Computed values

With PBEsol, we obtain for Ga5AlSb6 (space group P3m1) a volume of 29 Å³/atom.
Calculations on hexagonal ZrPtGa (space group P6$_{3}$/mmc) (uniaxially strained by +1.5% along [11$\bar{2}$0]) with PET-MAD-S 1.6 (machine-learned potential) yield a volume of 17 Å³/atom.
With PBEsol, we obtain for cubic TiNiCo$_{4}$ (space group F$\bar{4}$3m) a density of states within about 0.2 eV of the Fermi level of 1.556 states/eV per atom, a spin polarisation near the Fermi level of -69.93 %, a shear modulus (Hill average) of 86.35 GPa, a Young's modulus (Hill average) of 226.4 GPa, an elastic constant C11 of 299.7 GPa and an elastic constant C12 of 149.4 GPa.
With DD-r2SCANH, we obtain for rhombohedral ordered ZnS$_{0.2}$Te$_{0.8}$ (space group R3m) (shear strain of +2.25% between the [11$\bar{2}$0] and [0001] directions) a computed band gap of 1.7 eV.
Calculations on rhombohedral TlMgZnBO$_{3}$Br$_{2}$ (space group R3) with vdW-DF-cx yield a mean electron effective mass of 0.56 m_e.
With r2SCAN+rVV10, we obtain for YCd2PO6 (space group R-3) a formation energy of -2.3 eV/atom.
Calculations on tetragonal CaAl$_{2}$Cu$_{4}$ (space group I4/mmm) with r2SCAN yield a resistivity from phonons at 300 K (in the basal plane) of 8.482 μΩ cm, a resistivity from phonons at 300 K (along c) of 12.28 μΩ cm, an electron-phonon coupling constant λ of 0.273 and an electrons' mean free path at 300 K of 13.77 nm.
Calculations on VTe2 (space group R3m) with r2SCAN+rVV10+SOC yield a computed band gap of 0.0 eV.
Calculations on tetragonal Fe$_{2}$CrCSn (space group P4/mmm) ([001] axis strained by +3%, remaining dimensions unchanged) with PBEsol (remark: without LO-TO splitting) yield a highest zone-center phonon frequency of 605 cm-1.
Calculations on TiVTaC3 (space group Imm2) with mBEEF (remark: doubtful: it includes the strain energy of another functional's geometry) yield a formation energy of -0.7 eV/atom.
Calculations on monoclinic Mg$_{2}$Si$_{2}$P$_{3}$Bi (space group C2) with r2SCAN yield a mean electron effective mass of 0.31 m_e.
Calculations on trigonal YPd$_{2}$CuGa$_{2}$ (space group P$\bar{3}$m1) with PBEsol yield a density of states within about 0.2 eV of the Fermi level of 0.449 states/eV per atom, a shear modulus (Hill average) of 23.08 GPa, a Young's modulus (Hill average) of 64.96 GPa, an elastic constant C11 of 212.0 GPa, an elastic constant C12 of 117.3 GPa and an elastic constant C13 of 80.27 GPa.
With SevenNet-0 (machine-learned potential), we obtain for cubic Ca$_{2}$AgSn (space group Fm$\bar{3}$m) a volume of 27 Å³/atom.
Calculations on trigonal HfZrS$_{3}$Te (space group P3m1) (+1.5% (0001) biaxial strain, out-of-plane dimension fixed) with LAK yield a computed band gap of 0.0 eV.
Calculations on rhombohedral VFe$_{4}$AlGe$_{2}$ (space group R$\bar{3}$m) with PET-OMat-S (machine-learned potential) yield a volume of 12 Å³/atom.
Calculations on Sc2TeS (space group R3m) (+2% biaxial strain in the (11-20) plane) with r2SCAN yield a lattice constant c of 20.57 Å, a density of 4.775 g/cm³, a mean distance to the nearest neighbour of 2.689 Å, a shortest distance from S to its first shell of neighbours of 2.579 Å, a longest distance from S to its first shell of neighbours of 2.674 Å and a strain normal to the (11-20) plane of -1.211 %.
With LDA, we obtain for rhombohedral MgTe (space group R3m) an energy relative to the zinc blende structure of -0.39 meV/atom.
With rVV10, we obtain for rhombohedral Ca$_{2}$LaP$_{2}$ (space group R$\bar{3}$m) a density of states within about 0.2 eV of the Fermi level of 0.353 states/eV per atom, a shear modulus (Hill average) of 11.18 GPa, a Young's modulus (Hill average) of 29.67 GPa, an elastic constant C11 of 75.54 GPa, an elastic constant C12 of 20.30 GPa and an elastic constant C13 of 11.10 GPa.
Calculations on orthorhombic ScW$_{5}$ (space group Cmmm) with PBEsol yield a density of states within about 0.2 eV of the Fermi level of 0.626 states/eV per atom, a shear modulus (Hill average) of 102.5 GPa, a Young's modulus (Hill average) of 270.6 GPa, a Drude plasma energy (mean over directions) of 5.317 eV, a resistivity times mean free path, ρλ (mean over directions) of 10.38 10⁻¹⁶ Ω m² and a Poisson's ratio (Hill average) of 0.320.
With rMS-RPBEl, we obtain for tetragonal Al$_{2}$CTe (space group I$\bar{4}$2d) a hole mass (harmonic mean over directions) of 0.426 m_e.
With PBEsol, we obtain for cubic LiCdCl$_{3}$ (space group Pm$\bar{3}$m) a lowest optical phonon at the zone centre (negative if imaginary) of -184.4 cm⁻¹.
In experiments on SnS2 (P-3m1), the thermal conductivity is 3.45 W/(m K) (nanostructure, 16 nm, in the basal plane, 295 K, microfabricated thermoelectric measurement platform). With PET-OMat-S+D3(BJ) (machine-learned potential), we obtain for 4H-SnS$_{2}$ (space group P6$_{3}$mc) a mean lattice thermal conductivity at 300 K of 9.175 W/(m K), a lattice thermal conductivity across the c axis at 300 K of 13.13 W/(m K), a lattice thermal conductivity along the c axis at 300 K of 1.270 W/(m K) and a mean lattice thermal conductivity at 300 K with a single isotope of each element of 9.389 W/(m K).
With r2SCAN, we obtain for tetragonal HfZnAl$_{2}$ (space group P4/mmm) a volume of 16 Å³/atom.
With HSE06, we obtain for trigonal AuGeBi (space group P3m1) a bulk modulus of 40 GPa.
Calculations on cubic Ba$_{2}$AuP (space group Fm$\bar{3}$m) (+0.75% (111) biaxial strain) with PBEsol (remark: doubtful) yield a static dielectric constant of 39.
With SCAN, we obtain for rhombohedral ordered Ge$_{0.1}$Sn$_{0.9}$ (space group R3m) (+1.5% (0001) biaxial strain) a density of states within about 0.2 eV of the Fermi level of 0.091 states/eV per atom.
With PBEsol, we obtain for tetragonal SrNi$_{2}$B$_{2}$N (space group I4/mmm) a formation energy of -0.6 eV/atom.
In experiments on CuSeO3 (phase not stated) at ambient pressure, the band gap is 3.9 eV. Calculations on triclinic CuSeO$_{3}$ (space group P$\bar{1}$) (under an applied pressure of 2 GPa) with evGW0@r2SCAN (remark: not the ground state) yield a computed band gap of 3.7 eV.
With PET-MAD-S 1.6 (machine-learned potential), we obtain for orthorhombic Ge$_{7}$C (space group Amm2) (+1.6% (001) biaxial strain) a lowest optical phonon at the zone centre (negative if imaginary) of 64.69 cm⁻¹.
Calculations on orthorhombic BaSr$_{2}$CaSe$_{4}$ (space group Cmmm) with LDA (VWN) (remark: doubtful: it includes the strain energy of another functional's geometry) yield an energy of mixing from Ba3CaSe4 and Sr3CaSe4 in the Cmmm structure of -4.1 meV/atom.
With PBEsol, we obtain for tetragonal V$_{2}$Pd (space group P4/nmm) a density of states within about 0.2 eV of the Fermi level of 0.872 states/eV per atom, a shear modulus (Hill average) of 53.64 GPa, a Young's modulus (Hill average) of 147.8 GPa, an elastic constant C11 of 270.3 GPa, an elastic constant C12 of 162.4 GPa and an elastic constant C13 of 172.7 GPa.
Calculations on cubic BaAsO$_{3}$ (space group Fm$\bar{3}$m) with PBEsol yield a computed smallest direct gap of 1.608 eV.